DFT results

At the optPBE-vdW level, a 2D slab of LiCrBr4 shows a conduction band minimum below the vacuum level of 5.52 eV.
At the r2SCAN+rVV10 level, ZrSnS2Te2 (P3m1) shows an electronic DOS in a window of about ±0.4 eV centered on the Fermi energy of 0.313 states/eV per atom.
At the r²SCAN level, La4YCu5 (P4/mmm) shows a cell length a of 3.586 angstrom and a lattice parameter c of 18.26 angstrom.
At the HSEsol level, a (1 0 0)-oriented surface of CaPdAgSi2 (I-4m2) (6.3 Å thick layer) shows a WF of 4.22 eV.
According to evGW0@PBEsol, a (1 0 0)-oriented surface of TlGaSe2 (I4/mcm) (4.0 Å thick layer) has a calculated band gap of 2.59 eV. Measurements on bulk TlGaSe2 (C2/c) find a band gap of 1.93 eV (indirect).
At the vdW-DF2 level, ZnCN2 (R-3m) shows a volume per atom of 11.6 Å³ per atom. Experiment gives ZnCN2 (I-42d) a volume of 13.16 Å³/atom (293 K, diffraction).
According to HSE06, a neutral N vacancy (V_{N}) (site 1 of 2) in Sc10Ge4N3 (I4/mmm) (relative to the pure elements, supercell of 34 atoms) (remark: doubtful: it includes the strain energy of another functional's geometry) has a formation energy E_f of 4.61 eV.
According to r²SCAN, a neutral Ge-on-Nb antisite (Ge_{Nb}) in Nb2Mn3Ge (R-3m) (relative to the pure elements, supercell of 24 atoms) has a formation energy E_f of 0.64 eV.
According to r²SCAN, ZrNb2Co4Ge4 (Immm) has a volume per atom of 14.1 Å³ per atom.
At the r²SCAN level, a neutral Co vacancy (V_{Co}) (next to 11 Co and 1 Ni) in Co8Ni (I4/mmm) (periodic cell with 27 atoms) shows an electronic DOS in a window of about ±0.4 eV centered on the Fermi energy of 0.816 states/eV per atom, a spin polarization near the Fermi level of -65.04 %, a total spin moment per cell of 45.27 Bohr magnetons and a highest spin moment of any atom of 2.014 Bohr magnetons.
At the PBEsol level, Sn replacing Bi (Sn_{Bi}) in Sc2Zr2BiAs (I4mm) (substitution level 1/5) shows an energy of substitution of -0.20 eV.
According to PET-OMat-S (machine-learned potential), Pb replacing Ti (Pb_{Ti}) in C15 TiCo2 (substitution level 1/8) has an energy of substitution of 1.94 eV.
According to PET-OMAD-S (machine-learned potential), a (10-10)-oriented surface of SrAgIn (P-62m) (13.5 Å thick layer) has a surface energy γ of 0.65 J/m2.
At the r2SCAN+D3(BJ) level, Ta3Re3S11Cl (P1) (intermediate pair) (remark: doubtful: the reference from which the result counts may be unsound) shows an energy change ΔE on forming the pair from isolated defects of 0.658 eV.
According to PBEsol+SOC, the (100) surface of PuOs2Si2 (I4/mmm) (6.1 Å film) has a surface energy γ of 2.57 J/m2.
According to PBEsol, a (1 0 0)-oriented surface of D0a TiCu3 (8.5 Å thick layer) has a WF of 4.64 eV.
At the HSE06 level, Fe replacing Pt (Fe_{Pt}) in 1T-PtS2 (dopant: Fe, 5.56%) (remark: doubtful: a hybrid seldom loses a moment, so this one has probably kept a false state from its start) shows a calculated largest eigenvalue gap in the neighborhood of the Fermi level of 0.678 eV, a total spin moment per cell of 0.000 Bohr magnetons and a highest spin moment of any atom of 1.283 Bohr magnetons. In experiments on undoped PtS2 (P-3m1), the band gap is 0.7 eV (powder, quoted from Hulliger).
At the PBEsol level, a neutral O vacancy (V_{O}) (next to 2 Mg and 2 Ni) in MgNi2O5 (C222_1) (relative to the pure elements, supercell of 32 atoms) shows a formation energy E_f of 3.44 eV.
According to revTPSS, a 2D slab of Hf3Zr2S2Se8 has a VBM depth below vacuum of 5.82 eV.
At the HSE06 level, P substituting for N (site 4 of 5) in Hf8CN5 (P1) (1 in 10) (remark: doubtful: the cells may differ in a second way, such as a distortion that only some of them made, so their differences needn't come from the stated change) shows an electronic DOS in a window of about ±0.4 eV centered on the Fermi energy of 0.362 states/eV per atom.
According to HSE03, a neutral S vacancy (V_{S}) (site 1 of 4) in HgZn4S4Se (Cm) (periodic cell with 30 atoms) has a calculated largest eigenvalue gap in the neighborhood of the Fermi level of 1.802 eV and a calculated E_LUMO − E_HOMO of 1.802 eV.
According to r²SCAN, a (1 0 0)-oriented surface of NbIr2Cu (I4/mmm) (5.9 Å thick layer) has an average nearest-neighbor distance of 2.624 angstrom, a film thickness (nucleus to nucleus) of 4.143 angstrom and a minimum distance between any two atoms of 2.607 angstrom.
According to CHGNet 0.3.0 (machine-learned potential), a (1 1 0)-oriented surface of zircon-type HoPO4 (7.3 Å thick layer) has a surface energy γ of 0.76 J/m2.
At the HSE06 level, a (11-20)-oriented surface of Mn6CN2 (P-31m) (9.4 Å thick layer) shows a net spin moment of 2.06 Bohr magnetons per atom.
According to SevenNet-l3i5 (machine-learned potential), Hf substituting for Pb (6-fold site) in Pb3O4 (P42/mbc) (1 in 12) has an energy of substitution of -7.59 eV.
At the PET-MAD-S 1.6 (machine-learned potential) level, Ge replacing P (Ge_{P}) in InGa3P2As2 (P-4m2) (substitution level 1/8) shows an energy of substitution of 1.42 eV.
At the rVV10 level, a 2D slab of WSSe (Pm) (1 ML) shows an average electron effective mass of 0.39 m₀.
According to r²SCAN, Au replacing Pt (Au_{Pt}) in SrMg2PtSi (I4mm) (substitution level 1/5) has an energy of substitution of 0.49 eV.
According to PBEsol, a neutral N-on-C antisite (N_{C}) in HfZr3CN3 (Pm-3m) (relative to the pure elements, supercell of 32 atoms) has a formation energy E_f of -1.83 eV.
According to PBEsol, Hf replacing Y (Hf_{Y}) in perovskite YScO3 (substitution level 1/8) (remark: doubtful: the cell isn't fully relaxed) has a calculated largest eigenvalue gap in the neighborhood of the Fermi level of 4.254 eV and a calculated E_LUMO − E_HOMO of 0.000 eV. Experiment gives YScO3 (phase not stated) a band gap of 5.8 eV (film, co-sputtered on Ge).
At the MACE-MPA-0 (machine-learned potential) level, the (101) surface of NbAu2Zn3 (P4/mmm) (11.1 Å film) shows a surface energy γ of 1.02 J/m2.
According to PBEsol, a (10-10)-oriented surface of gamma-MnSe (10.8 Å thick layer) (remark: not the ground state) has a WF of 4.74 eV.